First-principles data

hybrid DFT (HSE06) predicts that K2TeBr6 (space group I4/m) has a computed energy gap of 2.9 eV. When K2TeBr6 (P21/c) is measured, the optical gap is 2.17 eV (optical). MS2 predicts that ordered Na0.5Li0.5BC (space group No. 187) (under uniaxial strain of +2% in the [0001] direction) has a CBM effective mass of 1.13 mₑ. WC gives vanadium monoselenide (space group No. 63) (under uniaxial strain of +3% in the [010] direction) a maximum local spin moment of 2.054 μ_B. r2SCAN+rVV10 predicts that Ti3C (space group No. 63) (remark: doubtful: it includes the strain energy of another functional's geometry) has a formation enthalpy of -0.4 eV atom⁻¹. DFT (LDA) gives Pb3Cd3SeTe5 (space group Cm) (remark: doubtful: it includes the strain energy of another functional's geometry) a formation enthalpy of -0.3 eV atom⁻¹. DFT (r2SCAN) gives Ga7N2P2As3 (space group No. 160) a unit cell dimension a of 3.752 Å, a lattice parameter c of 64.40 Å, a ρ of 5.093 g cm⁻³, an average nearest-neighbor distance ⟨d_NN⟩ of 2.215 Å, a minimum first-shell distance around As of 2.361 Å and a maximum first-shell As–neighbour separation r_max of 2.440 Å. DFT-PBEsol gives RhCoMnHf (space group No. 216) (+1% axial strain along [001] at fixed cross-section) a total magnetic moment per atom of 1.2 μB/atom. GW (G₀W₀@PBEsol) gives okayamalite (Ca2B2SiO7) (under uniaxial strain of +1% in the [100] direction) a computed lowest direct bandgap of 8.395 eV.